SiO2 [I4/mmm], [100] axis strained uniaxially by -3%
functional: HSE06@PBE
computed E_gap: 7.21 eV
observed: unstrained SiO2 (quartz, P3121): band gap 9.0 eV (approximate)

ZrSeS [P3m1], constrained to the SnSeS lattice
functional: PBE+D3(BJ)
computed E_gap: 0.59 eV
observed: unstrained ZrSeS (alloy, P-3m1): band gap 1.32 eV (optical absorption)

wurtzite CdS [P63mc], at 1 GPa
functional: PBE
remark: doubtful
mean clamped-ion dielectric constant: 6.126
polarization-averaged long-wavelength refractive index: 2.475
observed: CdS (P63mc) at ambient pressure: refractive index 2.5 (visible spectrum); CdS (wurtzite, P63mc) at ambient pressure: electronic permittivity 5.31

ω-Hf
functional: PBEsol
bulk modulus B: 113 GPa
observed: Hf (hcp, P63/mmc): bulk modulus 109 GPa

Sr2RuPbO6 [P4/mmm]
functional: MACE-MPA-0 (machine-learned potential)
cell volume per atom: 14.3 Å³ per atom

TiSnSi2O8 [P3], pressurized to 4 GPa
functional: optB88-vdW
electron effective mass: 2.77 m₀

CoAlNi [P3m1]
functional: SevenNet-0 (machine-learned potential)
bulk modulus B: 162 GPa

LiO8 [C2/m], +2% biaxial strain in the (001) plane
functional: LDA
density of states within about 0.2 eV of the Fermi energy: 0.395 states/eV per atom

KTlBr2 [P-3m1]
functional: r2SCAN
computed E_gap: 3.71 eV

CuSnO2 [P4mm]
functional: MACE-MPA-0 (machine-learned potential)
remark: doubtful: it includes the strain energy of another functional's geometry
ΔH_f: -0.94 eV atom⁻¹

LaYO3 [P-3m1], (10-10) in-plane biaxial strain of +1%
functional: GW (G₀W₀@PBEsol)
computed E_g^dir: 5.498 eV

TiO2 [Pnma]
functional: PBEsol
remark: doubtful
lowest optical-branch frequency at the BZ center (negative for an imaginary mode): 32.11 cm⁻¹

Fe2CoPd [P4/mmm], (001) in-plane biaxial strain of -0.5%
functional: CHGNet 0.3.0 (machine-learned potential)
cell volume per atom: 12.6 Å³ per atom

LuAuSn [F-43m]
functional: PBE+D3(BJ)
density of states within about 0.2 eV of the Fermi energy: 0.076 states/eV per atom

TaW [Cmme], (100) in-plane biaxial strain of +0.5%
functional: r2SCAN
cell volume per atom: 17.0 Å³ per atom

rhombohedral Bi [R-3m]
functional: PBE
remark: doubtful
density of states within about 0.4 eV of the Fermi energy: 0.188 states/eV per atom
intraband plasma energy for polarisation parallel to the c axis: 1.843 eV
directionally averaged resistivity–mean free path product: 85.96 10⁻¹⁶ Ω m²
basal-plane ρλ: 76.97 10⁻¹⁶ Ω m²
product of resistivity and electron mean free path along the c direction: 112.2 10⁻¹⁶ Ω m²

Cs4TiSe4 [P-43m]
functional: r2SCAN
cell volume per atom: 41.3 Å³ per atom

IrAu3N [Pm-3m]
functional: SevenNet-0 (machine-learned potential)
cell volume per atom: 15.9 Å³ per atom

MgScGaC2 [P-4m2]
functional: PBE
remark: without LO-TO splitting
highest phonon wavenumber at q = 0 (without LO–TO splitting): 503 cm⁻¹

PbSbAsO6 [P312], (0001) in-plane biaxial strain of +2%
functional: HSE06@PBE
computed E_g^dir: 3.226 eV

PbTiCl6 [Pmma]
functional: HSE06
maximum local spin moment: 0.665 Bohr magnetons

WSe3 [P-421m]
functional: PBE
directional harmonic mean hole mass ⟨1/m_h*⟩⁻¹: 1.543 m₀

InGa4AlN6 [P3m1]
functional: PBEsol
electron effective mass: 0.17 m₀

TiNbGe4 [F222]
functional: PET-MAD-S 1.6 (machine-learned potential)
Voigt–Reuss–Hill shear modulus: 91.47 GPa
Young's modulus E in the Hill approximation: 219.4 GPa
Hill-averaged Poisson ratio: 0.200
polycrystalline longitudinal elastic wave velocity v_l: 5.704 km s⁻¹
transverse acoustic velocity v_T in polycrystalline form: 3.495 km s⁻¹
Debye temperature from elastic constants: 456.4 K

CrNbF6 [I4/mmm], +4.5% biaxial strain in the (001) plane
functional: MACE-MPA-0+D3(BJ) (machine-learned potential)
cell volume per atom: 18.4 Å³ per atom
observed: unstrained CrNbF6 (I4/mmm): volume 16.22 Å³/atom (293 K, diffraction)

SrZrO3 [R3m]
functional: PBE0@PBE
computed E_g^dir: 6.450 eV

FeCo3PdNi3 [P-4m2], [001] axis strained uniaxially by +1.2%
functional: PBEsol
lattice parameter along the a axis: 3.528 Å
c lattice constant: 7.126 Å
density: 9.646 g cm⁻³
average nearest-neighbour interatomic distance: 2.467 Å
distance from cobalt to the closest atom in its first coordination shell: 2.455 Å
first-shell Co bond distance (max.): 2.560 Å

rock-salt SrO [Fm-3m]
functional: rigid-ion Morse (force field)
cell volume per atom: 17.0 Å³ per atom
observed: volume 14.99 Å³/atom (diffraction)

WSeTe [P-6m2]
functional: rev-vdW-DF2
cell volume per atom: 22.9 Å³ per atom

Mg2HgSeTe2 [I-4m2]
functional: PBEsol
lowest optical-branch frequency at the BZ center (negative for an imaginary mode): 28.51 cm⁻¹

In2AlP2As [Imm2], -3% uniaxial strain along [010]
functional: GLLB-SC
computed E_g^dir: 1.957 eV

HfZrCN [Cm], [100] axis strained uniaxially by -1.6%
functional: vdW-DF-cx
density of states within about 0.4 eV of the Fermi energy: 0.227 states/eV per atom